Co3Cu4 (R3m, No. 160) was studied in MEAM (force field), where its bulk modulus equals 177 GPa.
Within DFT-PBEsol, substitutional silicon on the aluminum site (Si_Al) in Al2Bi2O7Sr (R32, No. 155) (1 in 8) is found to have a calculated widest gap near the Fermi level of 2.978 eV and a calculated gap between filled and empty levels of 0.000 eV.
Within DFT-HSE06, Ca2GaPd6 (C2/m, No. 12) is found to have a volume of 18.2 Å³/atom.
MoTa4W3 (Pmmm, No. 47) was studied in DFT-PBEsol, where its density of states within about 0.4 eV of the Fermi level equals 0.762 states/eV per atom.
Within DFT (LDA), the (110) Al3CuNi4 surface (P4/mmm, No. 123) (4.1 Å film) (remark: doubtful) is found to have a density of states within about 0.2 eV of the Fermi level of 0.612 states/eV per atom.
Mg6In2N (P4/mmm) was studied in DFT (LDA), where its density of states within about 0.4 eV of the Fermi level equals 0.328 states/eV per atom.
Within DFT-PBEsol, Ta5Sb (P2/m) is found to have a volume of 18.1 Å³/atom.
the (110) BNi surface (I41/amd, No. 141) (4.1 Å film) was studied in PBEsol+DMFT, where its largest lasting moment of a d shell in the paramagnet equals 0.045 μB, its largest instantaneous moment of a d shell equals 1.068 μB and its mass enhancement of the quasiparticles equals 1.195.
Within DFT-HSE06, substitutional nitrogen on the oxygen site (N_O) in CsO3RbSn2 (R-3m, No. 166) (1 in 12) is found to have a calculated widest gap near the Fermi level of 0.849 eV, a calculated gap between filled and empty levels of 0.378 eV, a net spin moment of the cell of 1 μB and a largest spin moment on one atom of 0.269 μB.
Bi2CdK2Sr (P-4m2, No. 115) was studied in DFT-r2SCAN, where its volume equals 38.7 Å³/atom.
Within DFT-r2SCAN, the (11-20) surface of MnFe2Ni (P3m1) (4.9 Å film) is found to have a work function of 4.00 eV.
Within HSE12s, the (001) surface of Au5Ag6Sn (Immm) (18.4 Å film) (remark: doubtful) is found to have a density of states within about 0.2 eV of the Fermi level of 0.265 states/eV per atom.
NbS2F2 (P-1) was studied in SG4 (remark: doubtful), where its hole mass (harmonic mean over directions) equals 3.817 m_e.
Within MACE-MPA-0 (machine-learned potential), FeO6Ta2 (C2/m, No. 12) is found to have a volume of 12.9 Å³/atom. Measurements on FeO6Ta2 (P42/mnm) find a volume of 11.58 Å³/atom (diffraction).
Within DFT-PBEsol, the (0001) surface of RhPt3Sb8 (R-3) (11.1 Å film) is found to have a surface energy of 1.10 J/m2.
Substitutional phosphorus on the selenium site (P_Se) in a sheet of Se2Te (1 in 24) was studied in N12 (remark: doubtful: it includes the strain energy of another functional's geometry), where its substitution energy equals 0.89 eV.
Within r²SCAN-L, the (101) surface of RuAl8 (I4/mmm) (14.2 Å film) is found to have a work function of 4.23 eV.
the (110) FeSc5Zn4 surface (P4/mmm, No. 123) (9.1 Å film) was studied in SevenNet-l3i5 (machine-learned potential), where its surface energy equals 0.80 J/m2.
Within DFT-r2SCAN, the (010) BaF8Mo2 surface (Immm, No. 71) (8.3 Å film) (remark: not the ground state) is found to have a surface energy of 0.13 J/m2.
Within r²SCAN+D3(BJ), a neutral K vacancy (site 2 of 2) in K2NaSbO4 (I-4) (32-atom cell, from the pure elements) is found to have a formation energy of 4.91 eV.
Neutral antisite magnesium on the copper sublattice (Mg_Cu) (site 4 of 4) in Cu8Mg3Y (Cm, No. 8) (36-atom cell, from the pure elements) was studied in r²SCAN+SOC (remark: doubtful: it includes the strain energy of another functional's geometry), where its formation energy equals 0.50 eV.
the (100) Co2NiPd6 surface (Fmmm, No. 69) (3.8 Å film) was studied in DFT-PBEsol, where its magnetic moment equals 0.78 μB/atom.
Within r²SCAN+rVV10, AsCa2MgP (Cmc21, No. 36) is found to have a calculated smallest direct gap of 1.877 eV.
Ti2CO (I41/amd) was studied in DFT-PBEsol, where its bulk modulus equals 244 GPa.
The (010) surface of SnGeTe3 (Ima2) (6.3 Å film) was studied in DFT (LDA), where its surface energy equals 0.19 J/m2.
Within MACE-MPA-0 (machine-learned potential), AsBaLaSe (R3m, No. 160) is found to have a bulk modulus of 49 GPa.
Within DFT-PBEsol, the (100) stannite CuInS4Zn2 surface (8.1 Å film) is found to have an electron affinity of 3.69 eV.
Within DFT-HSE06, the (001) Cu2MnZn6 surface (C2/m, No. 12) (11.3 Å film) (remark: not the ground state) is found to have a work function of 4.23 eV.
Po2Rb3Se2Ta (Fmm2, No. 42) was studied in DFT (LDA), where its electron effective mass equals 0.83 m_e.
Within r²SCAN+D3(BJ)+SOC, the (10-10) surface of NbIrIn (P-62m) (20.0 Å film) is found to have a density of states within about 0.2 eV of the Fermi level of 0.504 states/eV per atom.
Fe4Pt5V (P4/mmm, No. 123) was studied in SevenNet-l3i5 (machine-learned potential) (remark: without LO-TO splitting), where its highest zone-center phonon equals 288 cm-1.
Within r²SCAN+rVV10, a 2D form of GeS2Se2Sn (P21/m, No. 11) (1 layer) is found to have a cleavage energy of 0.28 J/m2.